Computed values

## Hf3Sn [Fm-3m]
PBEsol results
volume: 20.8 Å³/atom

## In3P2Sb [No. 20]
PET-OMAD-S (machine-learned potential) results
shear modulus (Hill average): 25.56 GPa
Young's modulus (Hill average): 66.32 GPa
highest zone-centre vibration of the computed cell: 313.1 cm⁻¹
energy relative to the I-4m2 order: -6.758 meV/atom

## Gd2Re2O7Br2 [No. 12]
PBE+U results
volume: 14.6 Å³/atom

## HfFe6Ge6 [No. 191], no spin
PBEsol results
lattice constant a: 4.994 Å
lattice constant c: 7.755 Å
density: 9.412 g/cm³
mean distance to the nearest neighbour: 2.434 Å
expt.: HfFe6Ge6 (P6/mmm): a = 5.016, c = 8.038 Å (diffraction)

## Li3VS4 [No. 215]
PET-OMat-S (machine-learned potential) results
formation energy: -1.12 eV/atom

## InAl5As6 [No. 156]
AM05 results
calculated band gap: 1.11 eV

## Li2TaNbO6 [No. 146], +3% uniaxial strain along [1-100]
HSE06@PBE results
calculated band gap: 5.34 eV

## B2 AuZn
PET-MAD-S 1.6 (machine-learned potential) results
volume: 15.6 Å³/atom
expt.: volume = 15.58 Å³/atom (diffraction)

## PbCl2, atomically thin sheet
PBEsol results
mean in-plane Young's modulus of the sheet: 15.80 N/m

## TiAlO3 [R-3]
SevenNet-0 (machine-learned potential) results
energy relative to the R32 structure: -17.88 meV/atom

## Ga2Al3As5 [R3m]
LDA results
volume: 22.3 Å³/atom

## RhAl [No. 194]
WC results
density of states within about 0.2 eV of the Fermi level: 0.620 states/eV per atom

## W4FeNiB4 [C2/m], +1.5% biaxial strain in the (100) plane
PBEsol results
calculated band gap: 0.00 eV

## RuAg [No. 194]
PBEsol results
density of states within about 0.2 eV of the Fermi level: 1.462 states/eV per atom
mean Fermi velocity: 3.110 10⁵ m/s

## ordered Hf0.5Zr0.5O2 [No. 50]
HSE06@PBE results
calculated band gap: 6.26 eV

## CaCdO2 [P4/mmm]
PBEsol results
volume: 14.2 Å³/atom